Computed values

monoclinic ordered Sr₀.₅Ca₀.₅AgO₂ in C2/c by r²SCAN → electron band mass 0.38 m_e
orthorhombic SnPtO₄ in Cmmm by SevenNet-l3i5 (machine-learned potential) → volume 12 A^3/atom
tetragonal LuPtC₂ in P4/nmm by AM05 (remark: doubtful: it includes the strain energy of another functional's geometry) → enthalpy of formation -0.1 eV/atom
tetragonal BaCuSeF in P4/nmm by DD-r2SCANH → calculated direct band gap 2.908 eV [experimental value: band gap 3.0 eV (optical measurement)]
cubic Pt₃Mg₇ in Im-3m by MACE-MPA-0 (machine-learned potential) → polycrystalline longitudinal elastic wave velocity vl 3.893 km s⁻¹, shear sound speed (polycrystalline) 1.867 km s⁻¹, Debye temperature from elastic constants 229.8 K
triclinic ordered Sc₀.₄In₀.₂Al₀.₄N in P-1 by r²SCAN → mass density 5.172 g/cm^3, average nearest-neighbour interatomic distance 2.092 angstrom, unit-cell edge length a 5.323 angstrom, unit cell dimension b 5.415 angstrom, c 8.134 angstrom, avg. NN distance at the Al site (6 neighbors) 2.128 angstrom
cubic Li₄HF₃ in Pm-3m, under uniaxial strain of -1.5% in the [111] direction by TPSSh → calculated direct band gap 8.403 eV
tetragonal Zn₂GeVP₄ in I-4 by r²SCAN → volume 20 A^3/atom
trigonal calcium astatide (CaAt₂) in P-3m1 by r2SCAN+D3(BJ) → c33 18.62 GPa, c44 5.27 GPa, Poisson's ratio νH in the Hill approximation 0.266
cubic W₄PtGaS₈ in F-43m by LDA → volume 18 A^3/atom
orthorhombic ordered Hf₀.₇₅Ti₀.₂₅TaSi in Amm2 by LDA → D(E) averaged from about 0.4 eV below to about 0.4 eV above EF 0.518 states/eV per atom
tetragonal Cr₃B₂ in P4/mbm by MACE-MPA-0 (machine-learned potential) → polycrystalline shear modulus in the Voigt-Reuss-Hill approximation 201.2 GPa, E_VRH 495.5 GPa, c11 582.2 GPa, c12 166.6 GPa, c13 198.0 GPa, c33 481.4 GPa
HfTa3SiC2 in Cmcm by MACE-MPA-0 (machine-learned potential) → K0 258 GPa
triclinic Hg₃GeO₄ in P1 by HLE17 → onset of the high-absorption region (α ≥ 10/μm) 2.686 eV, optical reflectivity at a wavelength of 589 nm 17.54 %, optical constant n at 589 nm 2.441, extinction coefficient at 589 nm 0.000, optical constant n at 193 nm 1.683, extinction coefficient at 193 nm 0.837
hexagonal CrMoP₂ in P-6m2, P-6m2 ordered phase, 12% dissimilar pairs by r2SCAN+rVV10 → D(E) averaged from about 0.4 eV below to about 0.4 eV above EF 0.494 states/eV per atom
monoclinic Fe₂S₃N in C2/m, C2/m ordered phase, 50% dissimilar pairs by GGA-PBEsol → D(E) averaged from about 0.4 eV below to about 0.4 eV above EF 0.388 states/eV per atom, energy relative to the ordered Pm structure -30.52 meV atom⁻¹